DFT results

Calculations on SiC [P63] with HSE yield a calculated direct gap Eg^dir of 3.94 eV, a crystal density of 3.13 g/cm³ and a formation energy with respect to competing phases of 90 meV per atom. Experimentally, SiC (cubic, F-43m) has a smallest direct gap of 6.0 eV (300 K). Experimentally, SiC (phase not stated) has a density of 3.21 g/cm³ (pore-free). With HSE, we obtain for PbGaF7 [P21/c] a calculated direct gap Eg^dir of 3.64 eV. With HSE, we obtain for TeS [P3121] a calculated direct gap Eg^dir of 1.46 eV. With HSE, we obtain for K₂PdSnSe₄ [I4/mcm] a calculated direct gap Eg^dir of 2.25 eV and a calculated band gap with SOC of 2.12 eV. Calculations on ZnAlPS [Pna2₁] with HSE yield a calculated direct gap Eg^dir of 3.58 eV. Calculations on pyrochlore yttrium pyrogermanate with HSE yield a calculated direct gap Eg^dir of 5.39 eV, a calculated band gap with SOC of 5.28 eV, a crystal density of 5.97 g/cm³ and a formation energy with respect to competing phases of 11 meV per atom. With HSE, we obtain for α-gallium telluride a calculated direct gap Eg^dir of 1.74 eV. Measurements on GaTe (C2/m) find a band gap of 1.66 eV (layered, 300 K). With r2SCANh, we obtain for GaAl₄Cr₂V₅O₁₈ [P1̄] a calculated direct gap Eg^dir of 1.75 eV and a formation energy with respect to competing phases of 28 meV per atom. With r²SCAN, we obtain for CuBS2 [I-42d] a calculated direct gap Eg^dir of 1.95 eV. In the lab, it shows an optical gap of 3.61 eV (at an unstated temperature, by diffuse reflectance, on a powder). Calculations on NaDyO₂ [I4₁/amd] with r2SCANh (remark: 4f levels left out) yield a calculated direct gap Eg^dir of 5.68 eV. With HSE, we obtain for BaSiSe₃ [Pnma] a calculated direct gap Eg^dir of 2.90 eV and a calculated band gap with SOC of 2.71 eV. Calculations on MgZnGa₂Al₂Te₂Se₆ [C2] with HSE yield a calculated direct gap Eg^dir of 2.62 eV and a calculated band gap with SOC of 2.46 eV. Calculations on In₂Ga₂O₃(AsO₄)₂ [P321] with HSE yield a calculated direct gap Eg^dir of 2.90 eV and a calculated band gap with SOC of 2.72 eV. With HSE, we obtain for hexagonal potassium lanthanum fluoride [P6̄] a calculated direct gap Eg^dir of 9.29 eV. With HSE, we obtain for Bi₃InO₆ [Ia3̄] a calculated direct gap Eg^dir of 3.41 eV. With HSE, we obtain for lithium antimonate (LiSbO₃) [Pnna] a calculated direct gap Eg^dir of 4.28 eV. Calculations on MgVO2 [P2/c] with HSE yield a calculated direct gap Eg^dir of 3.38 eV. With HSE, we obtain for S₄O₁₁ [P2₁] a calculated direct gap Eg^dir of 4.82 eV. With HSE, we obtain for orthorhombic germanium disulfide [Fdd2] a calculated direct gap Eg^dir of 3.61 eV and a calculated band gap with SOC of 3.52 eV. Experimentally, GeS2 (amorphous) has an optical gap of 3.15 eV. Calculations on Lu2SeS2 [C2/c] with HSE yield a calculated direct gap Eg^dir of 3.47 eV and a calculated band gap with SOC of 3.04 eV. Calculations on KCuCO₃ [Ibca] with HSE yield a calculated direct gap Eg^dir of 4.30 eV. With HSE, we obtain for WMoSe₂S₂ [P6̄m2] a calculated direct gap Eg^dir of 1.47 eV and a calculated band gap with SOC of 1.22 eV. As measured, WMoSe2S2 (alloy, P63/mmc) has an optical gap of 1.74 eV (nanostructure, UV-Vis absorbance). Calculations on thallium uranate (Tl₂UO₄) [Pbam] (treated as non-magnetic) with r²SCAN yield a calculated direct gap Eg^dir of 2.05 eV. With HSE, we obtain for Ba₆In₂Al₁₀O₂₃(O₂) [C2] a calculated direct gap Eg^dir of 5.06 eV and a calculated band gap with SOC of 5.03 eV. With HSE, we obtain for Mg₄W₃TeO₁₆ [C2] a calculated direct gap Eg^dir of 4.76 eV, a crystal density of 5.63 g/cm³ and a formation energy with respect to competing phases of 51 meV per atom. With HSE, we obtain for BaHfSi₃O₉ [P6₃] a calculated direct gap Eg^dir of 6.91 eV. Calculations on LiPb₃SiSe₄Br₃ [P3̄] with HSE yield a calculated direct gap Eg^dir of 3.07 eV, a crystal density of 5.30 g/cm³ and a formation energy with respect to competing phases of 31 meV per atom. With HSE, we obtain for HfW3Cl10 [C2/m] a calculated direct gap Eg^dir of 4.04 eV. With HSE, we obtain for potassium disilicate (K₂Si₂O₅) [Ibam] a calculated direct gap Eg^dir of 6.23 eV. Calculations on Bi2Sb3As3O12 [Pc] with HSE yield a calculated direct gap Eg^dir of 4.20 eV. With HSE, we obtain for Cs₂Zn₃S₄ [Ibam] a calculated direct gap Eg^dir of 3.99 eV. With HSE, we obtain for sodium hexafluorobismuthate (NaBiF₆) [R3̄] a calculated direct gap Eg^dir of 5.59 eV, a calculated band gap with SOC of 5.62 eV, a crystal density of 3.85 g/cm³ and a formation energy with respect to competing phases of -107 meV per atom.